rhombohedral K<sub>2</sub>BrCl (R-3m) | HSE06 | calculated E<sub>gap</sub> 5.87 eV
tetragonal Cd<sub>3</sub>Se<sub>2</sub>Br<sub>2</sub> (P-4m2) | an optimally tuned hybrid with spin-orbit coupling | calculated E<sub>gap</sub> 3.23 eV
KNaB2O4 (R3) | HSE06 | calculated E<sub>gap</sub> 6.04 eV
rhombohedral AgC<sub>4</sub>N<sub>3</sub> (R-3c) | HSE06 | calculated E<sub>gap</sub> 3.95 eV
kyawthuite (BiSbO<sub>4</sub>) | HSE06 | calculated E<sub>gap</sub> 4.11 eV
NaNdO2 (I41/amd) | HSE06 (remark: 4f levels left out) | calculated E<sub>gap</sub> 4.92 eV
monoclinic PbSb<sub>2</sub>O<sub>4</sub> (C2/m) | HSE06 | calculated E<sub>gap</sub> 3.30 eV
Bi2NbSbO8 (C2) | r²SCAN+rVV10 | calculated E<sub>gap</sub> 2.62 eV
tetragonal KGe<sub>2</sub>I<sub>5</sub> (I4/mcm) | HSE06 | calculated E<sub>gap</sub> 1.74 eV
rhombohedral K<sub>2</sub>TiWO<sub>6</sub> (R3m) | HSE06 | calculated E<sub>gap</sub> 3.47 eV
trigonal CaCd<sub>2</sub>P<sub>2</sub> (P-3m1) | DD-r²SCANH with spin-orbit coupling | calculated E<sub>gap</sub> 1.78 eV; vs experiment: band gap = 1.58 eV (powder, photoluminescence)
TaVO5 (Cmcm) | HSE06 | calculated E<sub>gap</sub> 3.68 eV
Cd2ZnTeO6 (R3) | DD-r²SCANH with spin-orbit coupling | calculated E<sub>gap</sub> 3.60 eV
tetragonal Ca<sub>2</sub>Sn<sub>3</sub>Te<sub>5</sub> (I4/mmm) | HSE06 | calculated E<sub>gap</sub> 0.72 eV
LiAgTe (P4/nmm) | HSE06 | calculated E<sub>gap</sub> 1.95 eV
tetragonal Pd<sub>5</sub>SnSi (P4/mmm) | r2SCAN | calculated E<sub>gap</sub> 0.00 eV
tetragonal LaBiOS<sub>2</sub> (P4/nmm) | HSE06 | calculated E<sub>gap</sub> 1.25 eV; vs experiment: band gap = 1.0 eV (tetragonal layered, CeOBiS2 type, powder, diffuse reflectance)
BaPb3Sn2 (P-3m1) | r2SCAN | calculated E<sub>gap</sub> 0.00 eV
anatase HfO<sub>2</sub> (I4<sub>1</sub>/amd) | HSE06 | calculated E<sub>gap</sub> 6.13 eV; vs experiment: HfO2 (phase not stated): band gap = 5.8 eV
monoclinic KLiCdO<sub>2</sub> (P2<sub>1</sub>/c) | HSE06 | calculated E<sub>gap</sub> 2.94 eV
SrAlSnTaO6 (R3m) | HSE06 | calculated E<sub>gap</sub> 3.41 eV
Rb2PtS2 (Immm) | r²SCAN+rVV10 | calculated E<sub>gap</sub> 1.50 eV
TaOsSb (F-43m) | HSE06 | calculated E<sub>gap</sub> 1.23 eV
rhombohedral ZnZrN<sub>2</sub> (R-3m) | r²SCAN+D4 | calculated E<sub>gap</sub> 0.80 eV